Simulation summary

[r2SCAN+D3(BJ)] GaB5N6 (P-62m): hole mass (harmonic mean over directions) = 0.952 m_e
[PBE] AgNi₂Al (No. 216): volume = 13.3 Å³ per atom
[MACE-MPA-0 (machine-learned potential)] SnPb₃S₄ (No. 221): volume = 26.7 Å³ per atom
[SevenNet-l3i5 (machine-learned potential)] Pt8GeSi7 (Pm): lowest optical phonon at the zone centre (negative if imaginary) = -39.24 cm⁻¹
[MACE-MPA-0 (machine-learned potential)] MoPt2-type VPt₂ (No. 71): volume = 14.7 Å³ per atom [observed: volume 14.39 Å³/atom (diffraction)]
[PBE] rocksalt magnesium selenide, uniaxial strain ∥ [110]: -0.75%: calculated band gap = 1.74 eV [observed: unstrained MgSe (zinc blende, F-43m): band gap 4.05 eV (300 K)]
[r2SCAN] CaCuNiP₂ (No. 119), in the unit cell of CaAgNiP₂: density of states within about 0.2 eV of the Fermi level = 0.292 states/eV per atom
[PBE] body-centered cubic nickel (remark: doubtful: the cell is unstable against strain in DFT): elastic constant C11 = 143.2 GPa, elastic constant C12 = 212.3 GPa, elastic constant C44 = 152.6 GPa
[EAM (force field)] AgCuAl₂ (No. 160), (11-20) in-plane biaxial strain of +2%: energy relative to the unstrained cell = 5.853 meV/atom, mean in-plane stress, positive in tension = 2.847 GPa
[PBEsol] rutile MgF2 (P42/mnm): hole mass (harmonic mean over directions) = 2.930 m_e
[PBEsol] rocksalt zirconium(III) nitride, (110) in-plane biaxial strain of +4.5%: calculated band gap = 0.00 eV [observed: unstrained ZrN (Fm-3m): band gap 0 eV (a metal, no gap)]
[HSE06@PBE] GeSi₃O₈ (No. 71): calculated smallest direct gap = 5.891 eV
[MACE-MPA-0 (machine-learned potential)] LaY₂ScO₆ (No. 146): energy of formation = -3.63 eV per atom
[PBEsol] Mg3Zn2S5 (Immm), -2% uniaxial strain along [010]: longest distance from Mg to its first shell of neighbours = 2.609 Å, mean transverse strain = 0.510 %
[r2SCAN] ZrTiCl₈ (No. 3), (001) in-plane biaxial strain of +1.5% (remark: doubtful): hole mass (harmonic mean over directions) = 1.961 m_e
[MACE-MPA-0 (machine-learned potential)] pyrochlore lanthanum dititanate (No. 227), (001) in-plane biaxial strain of +2% (remark: without LO-TO splitting): top optical phonon = 678 cm⁻¹